Calculated properties

Compound  Symmetry  Case  Functional  Remark  Result  lab value
MgYAl intermetallic  #189  (10-10) surface plane, t_film = 19.0 Å  LDA  -  density of states within about 0.2 eV of the Fermi energy 0.582 states/eV per atom  -
HfMoSn2Se8  C2/m  -  OFR2  not the ground state  density of states within about 0.4 eV of the Fermi energy 0.412 states/eV per atom; spin polarisation near the Fermi level 37.66 %; largest atomic spin magnetic moment 1.473 Bohr magnetons  -
La2Pd6B (lanthanum palladium boride)  #164  -  SevenNet-0 (machine-learned potential)  without LO-TO splitting  highest phonon wavenumber at q = 0 (without LO–TO splitting) 435 cm^-1  -
RuPtNi2Al2 intermetallic  #99  (110) surface plane, t_film = 3.9 Å  r2SCAN  -  mean nearest-neighbour distance 2.450 angstrom; geometric slab thickness excluding atomic radii 2.380 angstrom; shortest nearest-neighbor distance 2.378 angstrom  -
TaMoN  Cm  -  PET-OMAD-S (machine-learned potential)  -  volume per atom 12.4 Å3/atom  TaMoN (P4/nmm): volume = 12.34 Å³/atom (diffraction)
delafossite YCuO2  R-3m  Lu substituting for Y, 1 in 7  HSE06  doubtful: it includes the strain energy of another functional's geometry  substitution energy E_sub 0.23 eV  -
Au3In2Sn intermetallic  #11  -  PBEsol  -  density of states within about 0.4 eV of the Fermi energy 0.327 states/eV per atom  -
Cu2Si (copper silicide)  #189  (10-10) surface plane, t_film = 21.9 Å  r2SCAN  -  surface energy γ 1.22 J m⁻²  -
ordered GeS0.375Se0.5Te0.125  #6  Se_S× (site 3 of 3), 32-site supercell, all Δμ = 0 relative to the elemental phases  MS1  doubtful: it includes the strain energy of another functional's geometry  E_form 0.09 eV  -
Cu4Hg2PbGeS6Se2  Cm  -  LDA  -  computed energy gap 0.00 eV  -
MgCu2TiS4  I-4  -  AM05  -  E_f -0.83 eV atom⁻¹  -
C2Hf2N3Nb3  #12  -  PET-OMAD-S (machine-learned potential)  -  volume per atom 11.2 Å3/atom  -